Computed values

r²SCAN+rVV10 gives Mn substituting for Ta (8-fold site) in Ta3Ru4Al (space group R-3m) (1 in 12) an energy of substitution of -1.04 eV. DFT-HSE06 predicts that BaHfSn<sub>2</sub>O<sub>7</sub> (space group C2) has a calculated bandgap energy of 4.01 eV. CHGNet 0.3.0 (machine-learned potential) predicts that K<sub>2</sub>Cu<sub>4</sub>Nb<sub>2</sub>TeSe<sub>7</sub> (space group P1) (intermediate pair) has a defect–defect interaction energy (negative if attractive) of 0.000 eV. HSE03 predicts that a thin film exposing the (11-20) face of Ta<sub>4</sub>SnC<sub>2</sub>P (approximately 8 Å thick, indexed in the ordered unit cell, with Si on the outermost Sn sites) has a DOS within ~0.2 eV of E<sub>F</sub> of 0.450 states/eV per atom. DFT-HSE06 gives Mg<sub>2</sub>ZrRh (1 1 0) (space group P4mm) (4.6 Å slab) (remark: doubtful: it includes the strain energy of another functional's geometry) a surface energy σ of 1.18 J/m^2. DFT-HSE06 predicts that a Ba-for-Cs substitution in CsTe (space group Pbam) (6.25% Ba doping) has a calculated largest energy gap near the Fermi level of 1.067 eV, a total magnetic moment per cell of 1 μB and a largest single-site spin moment (m<sub>max</sub>) of 0.149 μB. WC gives the (101) surface of NbAu2Zn3 (space group P4/mmm) (11.1 Å film) a DOS within ~0.2 eV of E<sub>F</sub> of 0.545 states/eV per atom. DFT (LDA) predicts that a (0001) slab of La<sub>2</sub>Se<sub>3</sub> (lanthanum sesquiselenide) (space group R-3c) (13.0 Å slab) has an EA of 4.77 eV. DFT-HSE06 gives BaAu (1 0 0) (space group Pnma) (16.5 Å slab) (remark: doubtful: it includes the strain energy of another functional's geometry) a surface energy σ of 0.52 J/m^2. DFT-PBEsol gives a neutral Fe interstitial in LaFeSi<sub>3</sub> (space group I4mm) (25-site supercell, all Δμ = 0 relative to the elemental phases) an E<sub>f</sub> of 0.51 eV. Experimentally, AgAl (R-3m) has a volume of 17.18 Å³/atom (diffraction). DFT-r2SCAN gives AgAl (space group Pm-3m) a mean atomic volume of 16.4 Å³/atom. rSCAN gives BaMg<sub>2</sub>PNO<sub>8</sub> (space group P3) a mean atomic volume of 14.2 Å³/atom. TASK predicts that a Ge-for-Si substitution in CoAl<sub>6</sub>Si<sub>2</sub> (space group P-62m) (8.33% Ge doping) has a DOS within ~0.4 eV of E<sub>F</sub> of 0.207 states/eV per atom. DFT-HSE06 gives Zr<sub>3</sub>W<sub>3</sub>N<sub>4</sub> (1 0 0) (space group C2) (11.8 Å slab) a calculated bandgap energy of 0.00 eV. DFT-r2SCAN gives Ba<sub>2</sub>Au<sub>2</sub>Sn (0 1 0) (space group Immm) (9.6 Å slab) a mean nearest-neighbour (NN) spacing of 3.035 Å, a film thickness measured between the outermost atomic centers of 9.179 Å and a minimum interatomic distance of 2.804 Å. DFT-PBEsol predicts that Ti<sub>5</sub>MnRh<sub>4</sub> (1 1 0) (space group P4/mmm) (4.2 Å slab) has a vacuum work function of 4.30 eV. DFT-PBEsol predicts that the (001) surface of C54 TiGe2 (space group Fddd) (10.9 Å film) has a surface energy σ of 1.76 J/m^2. DFT-r2SCAN gives the (100) surface of ScTaO4 (space group Pmn21) (7.8 Å film) an EA of 2.62 eV. DFT-PBEsol predicts that a Sc-for-Y substitution (6-fold site) in Y<sub>7</sub>FeI<sub>12</sub> (space group R-3) (1 of 14 replaced) has a DOS within ~0.4 eV of E<sub>F</sub> of 0.506 states/eV per atom, a spin polarization around the Fermi energy of -18.26 %, a total magnetic moment per cell of 1.927 μB and a largest single-site spin moment (m<sub>max</sub>) of 0.264 μB. DFT-PBEsol predicts that a neutral Sn-site vacancy in Ag<sub>2</sub>SnSb (space group P2<sub>1</sub>/m) (32-site supercell, all Δμ = 0 relative to the elemental phases) has an E<sub>f</sub> of 0.93 eV. Measurements on Ni2Si (P63/mmc) find a volume of 10.51 Å³/atom (diffraction). DFT-PBEsol predicts that Ni<sub>2</sub>Si (dinickel silicide) (space group Fm-3m) has a mean atomic volume of 12.1 Å³/atom. DFT-PBEsol predicts that a W-for-Nb substitution in Cu<sub>3</sub>Nb<sub>2</sub>O<sub>8</sub> (space group P-1) (1 of 4 replaced) (remark: not the ground state) has a DOS within ~0.4 eV of E<sub>F</sub> of 0.279 states/eV per atom, a spin polarization around the Fermi energy of -52.06 %, a total magnetic moment per cell of 4.99 μB and a largest single-site spin moment (m<sub>max</sub>) of 0.575 μB. DFT-HSE06 predicts that Cu<sub>2</sub>ZnSiTe<sub>2</sub>Se<sub>2</sub> (space group P1) has a theoretical density of 5.471 g/cc, a mean nearest-neighbour (NN) spacing of 2.415 Å, a unit-cell parameter a of 7.016 Å, a length of lattice vector b of 7.091 Å, a c of 8.185 Å and a mean separation ⟨d⟩ between tellurium and its 4 closest neighbors of 2.582 Å. DFT-PBEsol gives CaYAsS (space group R3m) (remark: doubtful: the gap is so narrow that the bands may be inverted) an electron effective mass of 0.26 mₑ. DFT-HSE06 gives Ge<sub>4</sub>Zn<sub>2</sub>O<sub>4</sub>Br<sub>3</sub>Cl (space group P1) (remark: doubtful: it includes the strain energy of another functional's geometry) an E<sub>mix</sub> (ref. Ge<sub>2</sub>ZnO<sub>2</sub>Cl<sub>2</sub> and Ge<sub>2</sub>ZnO<sub>2</sub>Br<sub>2</sub>, both C2/m) of 0.645 meV/atom. HISS predicts that Ti<sub>2</sub>GeO<sub>6</sub> (0 0 1) (space group P4<sub>2</sub>/mnm) (4.4 Å slab) has an EA of 2.93 eV. DFT-r2SCAN gives PdAg<sub>3</sub> (1 0 0) (space group Pmmn) (4.7 Å slab) a DOS within ~0.2 eV of E<sub>F</sub> of 0.342 states/eV per atom. vdW-DF-cx predicts that a (100) film of SrPd2Si2 (about 8 Å thick) has a vacuum work function of 3.50 eV. DFT-PBEsol predicts that Zr<sub>4</sub>Zn<sub>2</sub>S (1 0 0) (space group C2/m) (8.9 Å slab) has a vacuum work function of 3.67 eV. DFT-PBEsol predicts that a Ti-for-Nb substitution in Ba<sub>3</sub>FeNb<sub>2</sub>O<sub>9</sub> (space group P-3m1) (1 of 6 replaced) has an energy of substitution of -0.84 eV. r²SCAN+SOC gives Ir<sub>4</sub>Al (space group I4/m) a mean atomic volume of 14.1 Å³/atom. rev-vdW-DF2+U gives MnPt<sub>2</sub>Se<sub>6</sub> (space group C2/m) a largest single-site spin moment (m<sub>max</sub>) of 3.804 μB.